DFT results

SCAN gives rock-salt SrTe a mean atomic volume of 37.1 Å^3/atom.
optB86b-vdW predicts that Na2Zn3(SeO3)4 (C2/c) has a mean atomic volume of 14.2 Å^3/atom. When Na2Zn3(SeO3)4 (C2/c) is measured, the volume is 14.16 Å³/atom (293 K, diffraction).